Q: What does r²SCAN+rVV10 give for Fe₃Ni₃Sb₄ [Cm, no. 8]?
A: The density is 8.36 g/cm³, the energy above competing phases is 23 meV/atom, the cohesive energy is 4.22 eV/atom and the states at Fermi level is 0.50 per eV per atom.

Task: estimate the G0W0@r²SCAN, before the exciton result for Ba₂PdTeO₆ [I4/m, no. 87].
Answer: calculated band gap by G0W0, before the exciton 2.05 eV

Task: estimate the AFQMC on cohesion (with the RPA's size correction) result for ZnBe(SeO4)2 [P-4].
Answer: cohesive energy by AFQMC 3.92 eV per atom and share of the cohesive energy that comes from correlation 51 %

Experiment gives CoO (Fm-3m) a bulk modulus of 185 GPa (NaCl type).
Q: What does r2SCAN meta-GGA give for rock-salt CoO?
A: The bulk modulus is 199 GPa.

Task: estimate the r²SCAN+rVV10 result for RbMnAs [P4/nmm, no. 129].
Answer: net moment 0.00 μB/atom

Q: What does r²SCAN+rVV10 give for CrHfO₅ [Pnma, no. 62]?
A: The energy of formation is -2.56 eV/atom.

Q: What does r2SCAN meta-GGA give for SrZn₂MoN₄ [Pnma, no. 62]?
A: The volume is 13.8 Å³/atom.

Task: estimate the G0W0@r²SCAN (with r²SCAN's spin-orbit coupling added) result for β-PbF₂.
Answer: calculated least direct gap by G0W0 with spin-orbit coupling 6.88 eV and calculated excess of the least direct gap over the band gap by G0W0 with spin-orbit coupling 0.15 eV

In experiments on Bi (rhombohedral, R-3m), the density is 9.807 g/cm³ (299 K) and the cohesive energy is 2.18 eV per atom.
Task: estimate the r²SCAN+rVV10 result for Bi [P3̄m1, no. 164].
Answer: density 9.12 g/cm³, energy above competing phases 61 meV/atom, cohesive energy 2.49 eV/atom and states at Fermi level 0.19 per eV per atom

Q: What does r²SCAN+rVV10 give for (C₆H₁₆O₃N₂)Cl₂·H₂O [P1, no. 1]?
A: The bulk modulus is 19 GPa.

Q: What does r2SCAN meta-GGA give for YGe₃N₅ [Pna2₁, no. 33]?
A: The energy of formation is -0.33 eV/atom.

Q: What does r²SCAN+rVV10 give for Ni₂MoS₅ [P6₃/mmc, no. 194] (remark: the magnetic order is undecided)?
A: The net moment is 0.03 μB/atom.

Task: estimate the r2SCAN meta-GGA result for pseudobrookite Fe₂TiO₅(110) surface.
Answer: surface energy 0.94 J/m2

Q: What does r2SCAN meta-GGA give for ReCoCu₂AuGe [P3m1, no. 156]?
A: The density is 12.97 g/cm³, the energy above competing phases is 330 meV/atom, the cohesive energy is 4.29 eV/atom and the states at Fermi level is 0.41 per eV per atom.

Q: What does r2SCAN meta-GGA give for TaPdGa [F4̄3m, no. 216]?
A: The energy of formation is -0.28 eV/atom.

Q: What does r²SCAN+rVV10 give for SbBr₂Cl₉(11̄0) surface [P1̄, no. 2]?
A: The surface energy is 0.12 J/m2.

Task: estimate the r2SCAN meta-GGA result for ordered In₀.₅Al₀.₅N(110) surface [Pna2₁, no. 33].
Answer: surface energy 1.89 J/m2

Task: estimate the HSE06+D3 result for Y₂ZrGeSe₆ [Fdd2, no. 43].
Answer: net moment 0.00 μB/atom

Task: estimate the r²SCAN+U+rVV10 result for La₂Cu₃O₆ [Cmm2, no. 35].
Answer: net moment 0.00 μB/atom

Task: estimate the r2SCAN meta-GGA result for Li₄HgNiO₃ [P4/mmm, no. 123].
Answer: net moment 0.00 μB/atom

As measured, Mn2Al3 (phase not stated) has a band gap of 0 eV (metallic, no gap).
Q: What does PBEsol+DMFT at 600 K with a fixed double counting, paramagnetic give for Mn₂Al₃ [P4₁32, no. 213]?
A: The paramagnet's gap by DMFT is 0.0 eV, the mass enhancement by DMFT is 1.94, the electronic heat capacity coefficient γ by DMFT, per formula unit is 11.8 mJ/(mol K²), the largest instantaneous local moment along one axis by DMFT is 2.28 μB and the paramagnet's largest lasting local moment along one axis by DMFT is 1.00 μB.

As measured, Bi4Te5 (P-3m1) has a formation enthalpy of -0.1718 eV/atom (powder, 298 K, EMF of concentration cells).
Task: estimate the r²SCAN+rVV10 result for Bi4Te5 [P-3m1].
Answer: energy of formation -0.25 eV/atom

Task: estimate the r2SCAN meta-GGA result for TaCo₃ [Pmma, no. 51] (remark: the magnetic order is undecided).
Answer: net moment 1.16 μB/atom

Task: estimate the r²SCAN+rVV10 result for ZnSeF₆ [P6₃mc, no. 186].
Answer: energy of formation -2.04 eV/atom